GGA-PBEsol run on Ti4CN3 in R-3m, neutral missing N atom (site 1 of 2), 32 atoms per supercell finished: average outward breathing displacement of the defect's nearest neighbours = 0.060 Å, largest displacement magnitude among host-lattice atoms = 0.066 Å
DFT-LDA run on aluminium nitride (AlN) in Fm-3m, (110) slab, 17.2-Å-thick slab finished: VBM depth below vacuum = 4.8 eV; vs expt.: AlN (P63mc): ionisation energy = 9.5 eV (air-exposed epitaxial film, unchanged after sputter and anneal, synchrotron ARUPS)
GGA-PBEsol run on (110) CoCu2 surface in I4/mmm, 6.9-Å-thick slab finished: density of states within about 0.2 eV of the Fermi energy = 0.882 states/eV per atom, electron spin polarization in an energy window around E_F = -68.53 %, largest local spin magnetic moment μ_spin = 1.778 μB
GGA-PBE run on ilmenite-type lithium metaniobate in R-3 finished: atomic volume = 11 Å^3/atom; vs expt.: volume = 11.26 Å³/atom (diffraction)
DFT-LDA run on (001) C2/c iron(II) metasilicate clinopyroxene surface, 9.9-Å-thick slab finished: electron affinity = 5.3 eV
r2SCAN meta-GGA run on nickel monoxide (NiO) in R-3m, neutral missing Ni atom, 28 atoms per supercell finished: total spin magnetic moment of the cell = 0.000 μB, largest local spin magnetic moment μ_spin = 1.573 μB
WC run on Li3N in P6/mmm finished: hole effective mass (harmonic mean over directions) = 1.353 m_e
GGA-PBEsol run on GaBP2 in P3m1 (remark: doubtful) finished: average electronic part of the relative permittivity = 10.50, isotropically averaged refractive index n(λ → ∞) = 3.240